hexagonal La2O3 [P-3m1]
functional: WC
cell volume per atom: 16.1 A^3/atom
expt.: La2O3 (Ia-3): volume = 18.62 Å³/atom (diffraction)